Calculated properties

* Li2CdZnP2 (R3m), -2% biaxial strain in the (0001) plane: PET-OMAD-S (machine-learned potential) strain energy 6.331 meV per atom, half-trace of the in-plane stress tensor (compression negative) -3.124 GPa
* GeSi₅ (Pmma), uniaxial [010] strain of -2.4%: DFT-r2SCAN lattice constant a 11.63 Å, b 3.779 Å, c lattice constant 5.512 Å, calculated density 2.920 g/cm^3, average distance from each atom to its closest neighbor 2.347 Å, min. Si–1NN distance 2.339 Å
* IrPtSi2 (Pmn21), +1% uniaxial strain along [100]: DFT-r2SCAN lattice constant a 3.581 Å, b 5.438 Å, c lattice constant 6.024 Å, calculated density 12.56 g/cm^3, average distance from each atom to its closest neighbor 2.400 Å, min. Pt–1NN distance 2.399 Å
* ThAs₂ (P4/nmm): MACE-MPA-0 (machine-learned potential) cell volume per atom 24.2 A^3/atom [lab value: volume 23.86 Å³/atom (diffraction)]
* BaSrZrHfO₆ (F4̄3m): DFT-r2SCAN calculated minimum vertical band gap 3.991 eV
* W₂Se₃Te, two-dimensional structure: r²SCAN+SOC electron effective mass 0.45 m₀
* AlWMo (I4mm): DFT-PBEsol cell volume per atom 15.3 A^3/atom
* KSr₂AsI₂ (P6̄m2): rSCAN direction-averaged hole mass m_h (harmonic mean) 0.988 m₀
* SrSc₂NbO₆ (R32): MACE-MPA-0 (machine-learned potential) (remark: without LO-TO splitting) highest optical phonon frequency at Γ 723 cm^-1
* MgZn (P6̄m2), (0001)-plane biaxial strain: +1.5%, cell clamped out of plane: PET-MAD-S 1.6 (machine-learned potential) strain energy 2.820 meV per atom, half-trace of the in-plane stress tensor (compression negative) 1.622 GPa
* α-Sn: DFT-r2SCAN (remark: doubtful) DOS within ~0.2 eV of E_F 0.042 states/eV per atom
* Ta2HfSi6 (C222): MACE-MPA-0 (machine-learned potential) minimum optical phonon frequency ω_min at the Γ point (imaginary modes negative) 109.2 cm^-1
* Sr3Fe2O5 (Immm), +0.5% biaxial strain in the (001) plane: DFT-PBEsol (remark: doubtful) strain energy 0.505 meV per atom
* In₂SeS (P3̄m1), biaxial ε_∥ = +1%, (0001) plane: GLLB-SC direction-averaged hole mass m_h (harmonic mean) 0.243 m₀
* rock-salt GaAs (Fm-3m): MACE-MPA-0 (machine-learned potential) incompressibility 74 GPa [lab value: GaAs (cubic, F-43m): bulk modulus 75 GPa]
* GeF₂ (Pnma), biaxial ε_∥ = -1.5%, (001) plane: DFT (LDA) calculated minimum vertical band gap 4.230 eV
* SnGe₂ (C2/m), biaxial ε_∥ = +1%, (001) plane: DFT-PBEsol cell volume per atom 26.9 A^3/atom
* B2 PdCu (Pm-3m): DFT-PBEsol (remark: without LO-TO splitting) highest optical phonon frequency at Γ 223 cm^-1
* CuZn₅O₆ (P3m1): DFT-r2SCAN (remark: doubtful) DOS within ~0.4 eV of E_F 0.188 states/eV per atom, spin polarization near the Fermi level -79.49 %, max. atomic spin moment m_s 0.601 Bohr magnetons
* Y₃Si₆N₁₁ (P4bm), biaxial ε_∥ = -1.5%, (001) plane: GFN1-xTB (tight binding) (remark: doubtful) direction-averaged hole mass m_h (harmonic mean) 5.725 m₀
* PdCo (R3̄m): optB86b-vdW (remark: not the ground state; doubtful: it includes the strain energy of another functional's geometry) ΔE_f 0.17 eV atom⁻¹
* CrN (P6̄m2): MACE-MPA-0 (machine-learned potential) cell volume per atom 8.0 A^3/atom [lab value: CrN (Fm-3m): volume 8.92 Å³/atom (diffraction)]
* CsCrTa₂O₇ (Pmc2₁): PBE+U cell volume per atom 14.6 A^3/atom
* CdMg₃F₈ (C2/m): revPBE+D3(BJ) cell volume per atom 12.6 A^3/atom
* Ga₂PAs (P3m1), fixed In₂PAs cell: GFN1-xTB (tight binding) shear modulus (VRH average) 26.13 GPa, VRH-averaged elastic modulus E 59.68 GPa, single-crystal elastic constant C11 65.94 GPa, single-crystal elastic constant C12 12.33 GPa, single-crystal elastic constant C13 6.76 GPa, single-crystal elastic constant C33 66.60 GPa
* Ti₂Pt₂GeSi (R3m), biaxial ε_∥ = +1%, (112̄0) plane: PET-MAD-S 1.6+D3(BJ) (machine-learned potential) strain energy 2.766 meV per atom, half-trace of the in-plane stress tensor (compression negative) 2.680 GPa
* Ta₃Ti₂C₃Si₂ (R3m): PET-OMAD-S (machine-learned potential) shear modulus (VRH average) 46.79 GPa, VRH-averaged elastic modulus E 129.8 GPa, single-crystal elastic constant C11 283.4 GPa, single-crystal elastic constant C12 126.4 GPa, single-crystal elastic constant C13 151.9 GPa, single-crystal elastic constant C33 314.0 GPa
* IrCo₂Ga₃ (P4/mmm): PET-OMat-S (machine-learned potential) cell volume per atom 12.8 A^3/atom
* Fe3PtCo2 (P4/mmm): PET-OMat-S (machine-learned potential) (remark: without LO-TO splitting) highest optical phonon frequency at Γ 260 cm^-1
* CrNbO₄ (I4̄m2): DFT-PBEsol DOS within ~0.2 eV of E_F 0.142 states/eV per atom, spin polarization near the Fermi level 69.78 %, max. atomic spin moment m_s 2.316 Bohr magnetons
* ZrI4 (P-43m), -1% biaxial strain in the (001) plane: mBJ (remark: doubtful) direction-averaged hole mass m_h (harmonic mean) 1.430 m₀
* Cu2ScAlO4 (C2/m): DFT-PBE (remark: doubtful) direction-averaged hole mass m_h (harmonic mean) 5.774 m₀